DFT results

PBEsol run on CuMnO2 (#12) (remark: not the ground state) finished: cell parameter a = 5.535 Å, cell parameter along the b axis = 2.879 Å, lattice constant c = 5.847 Å, density = 5.520 g/cm3, average nearest-neighbor distance = 1.849 Å, lattice parameter β (conventional cell) = 103.6 degrees [observed: a = 5.592, b = 2.883, c = 5.892 Å (on the paper's own axes), density 5.34 g/cm³ (crednerite)]